Simulation summary

As$_{2}$Au$_{5}$Ba$_{2}$Sb in P$\bar{4}$m2
functional: PBEsol
remark: doubtful: the cell and its end members may not have kept one structure
mixing energy relative to Ba$_{2}$Au$_{5}$As$_{3}$ and Ba$_{2}$Au$_{5}$Sb$_{3}$ in the P$\bar{4}$m2 structure: 20.36 meV atom⁻¹

KMgSbCl6 in P312
functional: HSE06
length of lattice vector a: 6.747 Å
c-axis lattice parameter: 6.942 Å
mass density: 2.414 g/cm^3
average nearest-neighbor distance: 2.611 Å
shortest interatomic distance: 2.520 Å

Cs2BaCd2S4 in C2/m
functional: PET-OMat-S (machine-learned potential)
bulk modulus B$_{0}$: 19 GPa

VCl3 in P-31m
functional: LDA
calculated widest gap in the density of states around E$_{F}$: 0.792 eV
calculated energy gap between occupied and unoccupied states: 0.000 eV
observed: VCl3 (R-3): band gap 2.08 eV (film, 1 layer, 4.3 K, scanning tunnelling spectroscopy)

BaFeIO$_{6}$ in P312, $\mathrm{Ba_{i}}^{0}$, supercell of 27 atoms
functional: r2SCAN
remark: not the ground state
net magnetic moment of the simulation cell (spin only): 13 Bohr magnetons
max. atomic spin moment m$_{s}$: 3.901 Bohr magnetons

Ir$_{2}$MgTa in P4/mmm, (110)-oriented surface, 8.5 Å slab
functional: optB86b-vdW
work function Φ: 4.8 eV

MgSnZn in Cmc2$_{1}$, $\mathrm{Ga_{Zn}}$, 1 of 8 replaced
functional: PBEsol
remark: doubtful: it relaxed to a cell whose proportions differ from the given one's by over 8%
energy of substitution: 0.1 eV

Mo$_{4}$NbW$_{5}$ in P4/mmm, (110)-oriented surface, 4.5 Å slab
functional: r2SCAN
surface energy γ: 3.1 J/m^2

KNb$_{2}$O$_{9}$Rb$_{2}$Ta in P3m1
functional: PBEsol
average ε$_{∞}$: 5.479
zero-frequency electronic refractive index (directional average): 2.341
n$_{e}$ − n$_{o}$: -0.083

Ga3PtAg12 in Im-3m
functional: r2SCAN
D(E) averaged from about 0.4 eV below to about 0.4 eV above E$_{F}$: 0.284 states/eV per atom
mixing energy relative to PtAg$_{3}$ and GaAg$_{3}$ in the Pm$\bar{3}$m structure: -9.160 meV atom⁻¹

Al$_{2}$Bi$_{3}$Ga$_{4}$PSb$_{2}$ in P1
functional: r2SCAN
V/N: 29 Å³ per atom

Ge$_{5}$Si$_{7}$ in Pm, $\mathrm{Sn_{Si}}$ (site 3 of 7), 1 of 14 replaced
functional: LDA
calculated widest gap in the density of states around E$_{F}$: 0.400 eV
calculated energy gap between occupied and unoccupied states: 0.400 eV

ordered AgInSe$_{1.25}$S$_{0.75}$ in P1
functional: MACE-MPA-0 (machine-learned potential)
E$_{form}$: -0.4 eV/atom

CoPt$_{2}$ in I4$_{1}$/amd, (001)-oriented surface, 5.7 Å slab
functional: PBEsol+DMFT
largest persistent d-electron local moment in the paramagnet: 1.887 Bohr magnetons
max. instantaneous d moment: 2.010 Bohr magnetons

MgZn6Se5Te2 in R3m, neutral Se vacancy (site 4 of 5), 42-atom cell
functional: PBEsol
calculated widest gap in the density of states around E$_{F}$: 0.443 eV
calculated energy gap between occupied and unoccupied states: 0.443 eV

IrNb in Pmma, $\mathrm{Ti_{Ir}}$ (site 1 of 2), 1 of 12 replaced
functional: r2SCAN
remark: doubtful: the average over energy may be far from the value at the Fermi level itself, and can even change the other way
D(E) averaged from about 0.4 eV below to about 0.4 eV above E$_{F}$: 0.819 states/eV per atom

ordered Zr$_{0.5}$Ti$_{0.5}$N in P4mm, $\mathrm{S_{N}}$ (site 3 of 6), 1 of 24 replaced
functional: LDA
D(E) averaged from about 0.4 eV below to about 0.4 eV above E$_{F}$: 0.415 states/eV per atom

AgBiSn$_{2}$ in Cmcm, (001)-oriented surface, 17.1 Å slab
functional: PBEsol
average nearest-neighbor distance: 2.926 Å
slab thickness between the outermost nuclei: 15.47 Å
shortest interatomic distance: 2.817 Å

CaTiF6 in Fm-3m, (001) surface, 16.5 Å film
functional: PBEsol
ionization potential (IP): 9.4 eV

ordered ZnSe$_{0.75}$Te$_{0.25}$ in Pmm2
functional: rVV10
calculated widest gap in the density of states around E$_{F}$: 0.883 eV
calculated energy gap between occupied and unoccupied states: 0.883 eV

paramelaconite (Cu$_{4}$O$_{3}$)
functional: PBEsol
length of lattice vector a: 5.814 Å
c-axis lattice parameter: 9.722 Å
observed: a = 5.84, c = 9.93 Å (paramelaconite, tetragonal)

Ta5Cr in C2/m
functional: r2SCAN
D(E) averaged from about 0.2 eV below to about 0.2 eV above E$_{F}$: 1.149 states/eV per atom

LaMgPdSi$_{2}$ in I$\bar{4}$m2, $\mathrm{Mg_{Pd}}^{0}$, 25-atom supercell, elemental reference states
functional: HSE06
remark: doubtful: it includes the strain energy of another functional's geometry
formation energy: 1.9 eV

AlB2-type TaB2 in P6/mmm, V substituting for Ta, 1 in 8
functional: HSE06
D(E) averaged from about 0.4 eV below to about 0.4 eV above E$_{F}$: 0.272 states/eV per atom